{"formula": "fcc Ag", "experimental value": "volume 17.05 Å³/atom (293 K, diffraction)", "xc": "DFT (r2SCAN)", "volume per atom [Å3/atom]": 17.3}
{"formula": "triclinic CdLiBO3", "sg": "P-1", "experimental value": "volume 10.99 Å³/atom (diffraction)", "xc": "HSE06+D3", "volume per atom [Å3/atom]": 10.7}
{"formula": "tetragonal platinum tin oxide (PtSnO4)", "sg": "I41md", "xc": "hybrid DFT (HSE06)", "volume per atom [Å3/atom]": 11.3}
{"formula": "L12 FePd3", "sg": "Pm-3m", "xc": "DFT (r2SCAN)", "volume per atom [Å3/atom]": 14.4}
{"formula": "tetragonal LaPt2Al2 intermetallic", "sg": "I4/mmm", "xc": "DFT (r2SCAN)", "volume per atom [Å3/atom]": 19.7}
{"formula": "monoclinic WO3", "sg": "P21/c", "experimental value": "volume 13.24 Å³/atom (diffraction)", "xc": "DFT (r2SCAN)", "volume per atom [Å3/atom]": 13.4}
{"formula": "tetragonal scandium carbide (Sc3C4)", "sg": "P4/mnc", "xc": "revTPSS", "volume per atom [Å3/atom]": 12.0}
{"formula": "rhombohedral sodium palladium silicide (Na6PdSi2)", "sg": "R-3m", "xc": "DFT (r2SCAN)", "volume per atom [Å3/atom]": 24.0}
{"formula": "monoclinic YCoZn11 intermetallic", "sg": "C2/m", "xc": "r²SCAN+rVV10", "volume per atom [Å3/atom]": 14.6}
{"formula": "tetragonal ordered Mg0.5Cd0.5GeAs2", "sg": "I-4", "xc": "r²SCAN+rVV10", "volume per atom [Å3/atom]": 24.6}
{"formula": "triclinic RuCo8Ge8Te7", "sg": "P1", "xc": "DFT (r2SCAN)", "volume per atom [Å3/atom]": 17.4}
{"formula": "monoclinic magnesium indium sulfide (Mg3In2S6)", "sg": "C2", "xc": "DFT (r2SCAN)", "volume per atom [Å3/atom]": 20.2}